First-principles data

crystal  space group  case  theory  remark  result  measured
PtCdSn  F4̄3m  -  r2SCAN  -  magnetic moment per atom 0.00 μB/atom  -
Ba₂SeCl₂  I4/mmm  -  r²SCAN+rVV10  without LO-TO splitting  highest phonon wavenumber at q = 0 (without LO–TO splitting) 212 cm⁻¹  -
NaLi2F3  P-62m  -  r²SCAN+rVV10  -  magnetic moment per atom 0.00 μB/atom  -
demicheleite-(I) (BiSI)  -  -  r²SCAN+rVV10  -  ΔE_f -0.45 eV atom⁻¹  formation enthalpy = -0.4018 eV/atom (powder, 298 K, decomposition pressure measurements)
GeOCl₂  Cmc2₁  -  r2SCAN  -  frequency of the highest optical mode at q = 0 neglecting LO–TO splitting 896 cm⁻¹; phonon frequency ω of the strongest Raman-active mode with 120 < ω < 400 cm⁻¹ 220 cm⁻¹; differential Raman cross-section per unit volume of the most intense peak between 120 and 400 cm⁻¹ 34.6 10⁻⁹ per cm and steradian; total Raman efficiency S_tot in the 120–400 cm⁻¹ window without LO lines 101.2 10⁻⁹ per cm and steradian; integrated intensity of the strongest Raman peak between 120 and 400 cm⁻¹ relative to the whole spectrum 8 %  -
CrSI  Pmmn  -  r²SCAN+rVV10  -  CBM effective mass 0.78 m_0  -
Na₉Ga₂₅N₂₅  P3m1  wavelength: 1064, thickness: 10  PBEsol, from the optical spectrum  -  plasma frequency ω_p of the free electrons 2.48 eV  -
Cs₅Lu₃Sn₈O₂₃  P1̄  -  r2SCAN  -  volume per atom 19.1 Å³ per atom  -